Computed values

| formula | space group | case | functional | volume per atom [A^3/atom] | measured |
|---|---|---|---|---|---|
| rhombohedral NaLaSeTe | R3m | - | GGA-PBEsol | 30.6 | - |
| trigonal InAl₂P₃ | P3m1 | - | GGA-PBE | 22.6 | - |
| Cu2InGaSe4 | I-4 | +1.5% biaxial strain in the (100) plane | CHGNet 0.3.0 (machine-learned potential) | 24.1 | - |
| cubic NaCaNbBiO₆ | F-43m | - | GGA-PBEsol | 14.1 | - |
| trigonal ordered In₀.₂₅Ga₀.₇₅Te | P3m1 | +1.5% uniaxial strain along [1-100] | PET-OMat-S+D3(BJ) (machine-learned potential) | 31.2 | - |
| HfO2 | Pca21 | - | PET-OMat-S (machine-learned potential) | 11.2 | HfO2 (P21/c): volume 11.53 Å³/atom (diffraction) |
| orthorhombic zirconium(IV) oxide | Pca2₁ | -1.6% uniaxial strain along [001] | rigid-ion Morse (force field) | 11.3 | unstrained ZrO2 (Pca21): volume 11.28 Å³/atom (diffraction) |
| monoclinic LuInTa₂O₈ | P2 | - | GGA-PBEsol | 12.3 | - |
| orthorhombic Ge₃HfO₈ | Immm | - | MACE-MPA-0 (machine-learned potential) | 10.5 | - |
| trigonal lithium strontium orthosilicate | P3₁21 | at 15 GPa | rigid-ion Morse (force field) | 10.4 | - |
| orthorhombic ordered Hf₀.₂₅Ti₀.₇₅O₂ | Cmmm | -1% uniaxial strain along [100] | GFN1-xTB (tight binding) | 9.6 | - |
| Pb3HfNb2O9 | Cmmm | -1.2% biaxial strain in the (001) plane | r²SCAN | 13.4 | - |